Calculated properties

Li2SOH2 (P1), P1 order with 58% unlike pairs
functional: DSH
calculated bandgap energy: 6.33 eV

ScCl3 (C2/m), at 2 GPa
functional: r2SCAN+D3(BJ)
calculated bandgap energy: 3.30 eV

Sr2MgI6 (C2/m)
functional: r2SCAN+D3(BJ)
calculated smallest valence-to-conduction band gap at the same k-point: 3.830 eV

Ag2Li2TiS4 (I-42m)
functional: PET-OMat-S (machine-learned potential)
Voigt–Reuss–Hill shear modulus: 15.36 GPa
VRH-averaged elastic modulus E: 40.68 GPa
elastic stiffness c11: 64.47 GPa
elastic stiffness c12: 23.87 GPa
elastic stiffness c13: 30.05 GPa
elastic stiffness c33: 51.37 GPa

Sr3Ni (P6_322)
functional: TM
remark: doubtful: it includes the strain energy of another functional's geometry
ΔEf: 0.12 eV atom⁻¹

VAl12 (Im-3)
functional: PET-OMat-S (machine-learned potential)
softest optical mode frequency at q = 0 (negative if unstable): 146.0 1/cm

BaMgAg2Al (I-4m2), under uniaxial strain of +0.5% in the [110] direction
functional: DFT (r2SCAN)
unit cell dimension a: 4.533 Å
c-axis lattice parameter: 12.17 Å
ρ: 5.368 g/cm^3
average nearest-neighbour interatomic distance: 2.899 Å
shortest Ag–X distance (X in the first shell): 2.742 Å
distance from Ag to its farthest first-shell neighbor: 3.000 Å

WPt2Se3Te3 (Cm), at 4 GPa
functional: hybrid DFT (HSE06)
near-Fermi-level density of states (DOS, window half-width ≈ 0.2 eV): 0.494 states/eV per atom

TiAg (Pm-3m)
functional: EV93
remark: doubtful
net magnetization: 0.56 Bohr magnetons per atom

C4Cl3CoO4Ge (R3), at 2 GPa
functional: optB88-vdW
remark: doubtful: the cell isn't fully relaxed
harmonic mean of the directional hole effective masses: 5.338 m_e

Y4AuAl3 (Pmm2)
functional: BEEF-vdW
near-Fermi-level density of states (DOS, window half-width ≈ 0.2 eV): 0.937 states/eV per atom

Ti2CN (P-3m1), 33% unlike-species pairs, P-3m1 ordering
functional: DFT (PBEsol)
calculated bandgap energy: 0.00 eV

CBrN (I4mm), at 4 GPa
functional: r2SCAN+D3(BJ)
remark: without LO-TO splitting
highest phonon wavenumber at q = 0 (without LO–TO splitting): 2253 1/cm
measured: CBrN (Pmmn) at ambient pressure: highest zone-centre phonon 2190 cm⁻¹ (polycrystal, 78 K, Raman)

BaNbSbO6 (P312)
functional: PET-OMAD-S (machine-learned potential)
bulk modulus B: 87 GPa

Fe3Ni (Immm), at 2 GPa
functional: DFT (PBEsol)
calculated bandgap energy: 0.00 eV

FeTi2Si2 (C2/m), -3% (001) biaxial strain
functional: PET-OMat-S (machine-learned potential)
strain energy Es: 26.61 meV/atom
average of the two in-plane principal stresses (tension taken as positive): -10.84 GPa

MnS (Fm-3m)
functional: DFT (LDA)
remark: not the ground state
net magnetization: 2.02 Bohr magnetons per atom

La2P (I4/mmm), -1.5% (001) biaxial strain
functional: DFT (r2SCAN)
near-Fermi-level density of states (DOS, window half-width ≈ 0.2 eV): 1.165 states/eV per atom
strain energy Es: 5.063 meV/atom
average of the two in-plane principal stresses (tension taken as positive): -1.973 GPa

UFeSe3 (Cmcm)
functional: DFT (LDA)
remark: doubtful
ΔEf: -0.72 eV atom⁻¹

Ni7Sn (P-6m2), -3.6% biaxial strain in the (0001) plane, other dimensions held
functional: DFT (r2SCAN)
near-Fermi-level density of states (DOS, window half-width ≈ 0.2 eV): 1.170 states/eV per atom
spin polarization ratio near the Fermi energy: -64.99 %
maximum spin magnetic moment on a single atom: 0.669 μ_B
strain energy Es: 48.65 meV/atom
average of the two in-plane principal stresses (tension taken as positive): -20.08 GPa

Sc4As2Se3 (C2/m), under uniaxial strain of +1.5% in the [010] direction
functional: SG4
average volume per atom: 22.1 A^3/atom

PtPd5As (P4/mmm), -0.75% biaxial strain in the (001) plane
functional: DFT (r2SCAN)
lattice strain perpendicular to the (001) planes: 0.932 %

V3WC4 (P4/mmm)
functional: MACE-MPA-0 (machine-learned potential)
softest optical mode frequency at q = 0 (negative if unstable): 99.88 1/cm

Pd2Pt6Si (Immm)
functional: vdW-DF-cx
near-Fermi-level density of states (DOS, window half-width ≈ 0.2 eV): 1.054 states/eV per atom

Ca2IrInO6 (C2/m)
functional: MGGAC
maximum spin magnetic moment on a single atom: 1.214 μ_B

PbGeAs2 (P-4m2)
functional: DFT (r2SCAN)
average volume per atom: 29.3 A^3/atom

B2 VRu (Pm-3m), at 16 GPa
functional: MS-PBEl
near-Fermi-level density of states (DOS, window half-width ≈ 0.2 eV): 1.437 states/eV per atom
mean Fermi velocity ⟨vF⟩: 3.479 10⁵ m/s

In2Si2O7 (indium pyrosilicate) (P2_1/c)
functional: vdW-DF-cx
calculated smallest valence-to-conduction band gap at the same k-point: 2.778 eV

CsTaF6 (caesium hexafluorotantalate) (R-3m)
functional: r2SCAN+rVV10
remark: doubtful: it includes the strain energy of another functional's geometry
ΔEf: -3.50 eV atom⁻¹

PbTaNbO6 (P1)
functional: hybrid DFT (HSE06)
average volume per atom: 14.9 A^3/atom

Al3B2P5 (I-4m2), on the lattice of Al3B2As5
functional: hybrid DFT (HSE06)
calculated bandgap energy: 1.65 eV

IrTe6Br3 (R-3c), under uniaxial strain of -0.75% in the [0001] direction
functional: rev-vdW-DF2
average volume per atom: 31.0 A^3/atom